When a neutral Mn vacancy (V(Mn)) (4-fold site) in manganese tin oxide (Mn₄SnO₈) in C2/m, #12 (simulation box of 26 atoms) is calculated with SCAN (remark: not the ground state), the net spin magnetisation per cell is 25 μB and the highest spin moment of any atom is 4.002 μB.
When Ni substituting for Au (Ni(Au)) in auricupride (AuCu₃) (1 of 8 replaced) is calculated with N12 (remark: doubtful), the substitution energy E_sub is 0.2 eV.
We ran hybrid DFT (HSE06) on SrAg₂GeSi(100) in I4mm, #107 (6.6-Å-thick slab) and found that its calculated band gap Eg is 0.0 eV.
When intermetallic SrZn₂InGa(010) in Imm2, #44 (8.7-Å-thick slab) is calculated with BLYP, the electronic DOS in a window of about ±0.2 eV centered on the Fermi energy is 0.442 states/eV per atom.
We ran DFT (r2SCAN) on Cs₂HgClBr₃(100) in Immm, #71 (8.2-Å-thick slab) and found that its ionization potential (IP) is 5.4 eV.
When intermetallic ZrAuIn(112̄0) in P6₃/mmc, #194 (9.6-Å-thick slab) is calculated with DFT (PBEsol), the electronic DOS in a window of about ±0.2 eV centered on the Fermi energy is 0.594 states/eV per atom.
When a neutral Zr vacancy (V(Zr)) in yttrium zirconium antimonide (YZrSb) in I4/mmm, #139 (relative to the pure elements, supercell of 30 atoms) is calculated with DFT (LDA) (remark: doubtful: it includes the strain energy of another functional's geometry), the E_form is 1.9 eV.
When a (112̄0) slab of tantalum nickel phosphide (TaNi₂P₂) in P3̄m1, #164 (14.6-Å-thick slab) is calculated with PET-OMat-S (machine-learned potential), the γ_surf is 1.3 J/m².
We ran DFT (PBEsol) on Sc₂SiTe(101̄0) in R3̄m, #166 (4.5-Å-thick slab) and found that its E_vac − EF is 3.9 eV.
We ran HISS+SOC on a (110) slab of gallium tin telluride (Ga₂SnTe) in I4̄2d, #122 (8.7-Å-thick slab) (remark: doubtful: it includes the strain energy of another functional's geometry) and found that its γ_surf is 0.5 J/m².
We ran PET-OMat-S (machine-learned potential) on Fe substituting for Mn in Mn3Al10 in P63/mmc (1 in 6) and found that its substitution energy E_sub is -0.1 eV.
When neptunium cobalt silicide (NpCo₂Si₂) in I4/mmm, #139 is calculated with DFT (LDA) (remark: not the ground state), the electronic DOS in a window of about ±0.4 eV centered on the Fermi energy is 2.594 states/eV per atom, the DOS spin polarization near EF is 0.53 % and the highest spin moment of any atom is 0.140 μB.
We ran hybrid DFT (HSE06) on Zn substituting for Cd (Zn(Cd)) (6-fold site) in intermetallic Au₃Cd₅ in C2/c, #15 (1 of 20 replaced) and found that its substitution energy E_sub is -0.1 eV.
As measured, Ga2S3 (monoclinic, Cc) has a band gap of 3.05 eV (single crystal, 300 K, thermoreflectance). When gallium sulfide (Ga₂S₃) in Cmc2₁, #36 is calculated with HISS, the calculated band gap Eg is 3.2 eV.
When Hf3TiTa4Cr4 in P2/m is calculated with SevenNet-0 (machine-learned potential), the transverse acoustic velocity vT in polycrystalline form is 1.711 km s⁻¹ and the Debye temperature (elastic) is 224.7 K.
When hafnium niobium tin silicide (Hf₆Nb₆Sn₃Si) in R3̄, #148 is calculated with DFT (PBEsol), the electronic DOS in a window of about ±0.4 eV centered on the Fermi energy is 0.977 states/eV per atom and the Hf₃Nb₃Si₂–Hf₃Nb₃Sn₂ mixing energy (R3̄ endmembers as reference) is -6.220 meV per atom.
When Bi substituting for Sb in TiMn2Sb in Fm-3m (1 in 8) is calculated with DFT (r2SCAN) (remark: doubtful), the electronic DOS in a window of about ±0.4 eV centered on the Fermi energy is 0.623 states/eV per atom, the DOS spin polarization near EF is -36.07 %, the net spin magnetisation per cell is 36.69 μB and the highest spin moment of any atom is 2.954 μB.
Measurements on undoped BaTiO3 (tetragonal, P4mm) find a band gap of 3.2 eV. When In substituting for Ti (In(Ti)) in orthorhombic perovskite BaTiO₃ (1 of 8 replaced) is calculated with hybrid DFT (HSE06), the calculated largest eigenvalue gap in the neighborhood of the Fermi level is 3.745 eV, the calculated E_LUMO − E_HOMO is 0.000 eV and the highest spin moment of any atom is 0.109 μB.
We ran MS-PBEl on intermetallic Au₃Ag₂In₂(001) in C2/m, #12 (12.9-Å-thick slab) (remark: doubtful: it includes the strain energy of another functional's geometry) and found that its γ_surf is 0.9 J/m².
When Cs₂WOCl₅ in I4mm, #107 is calculated with PET-MAD-S 1.6 (machine-learned potential), the second-order elastic constant C44 is 8.11 GPa, the maximum phonon frequency at Γ (simulation cell) is 983.6 cm⁻¹, the polycrystalline Poisson's ratio ν (Hill average) is 0.254, the speed of sound (longitudinal, polycrystalline) is 2.218 km s⁻¹, the transverse acoustic velocity vT in polycrystalline form is 1.274 km s⁻¹ and the Debye temperature (elastic) is 135.8 K.
When a (101̄0) slab of nickel germanide (NiGe) in P6/mmm, #191 (5.7-Å-thick slab) is calculated with DFT (r2SCAN), the mean distance to the closest neighbouring atom is 2.398 Å, the distance between the top and bottom atomic planes of the slab is 4.271 Å and the minimum interatomic distance is 2.337 Å.
We ran hybrid DFT (HSE06) on intermetallic CaAuBi₂(100) in I4/mmm, #139 (11.7-Å-thick slab) (remark: doubtful: it includes the strain energy of another functional's geometry) and found that its γ_surf is 0.5 J/m².
We ran MACE-MPA-0 (machine-learned potential) on Pt substituting for Zn (Pt(Zn)) in B3 ZnO (1 of 16 replaced) and found that its substitution energy E_sub is 4.8 eV.
When a (001) slab of barium tungsten oxide (BaWO₄) in P2₁/m, #11 (7.3-Å-thick slab) is calculated with DFT (r2SCAN), the E_vac − E_CBM is 3.6 eV.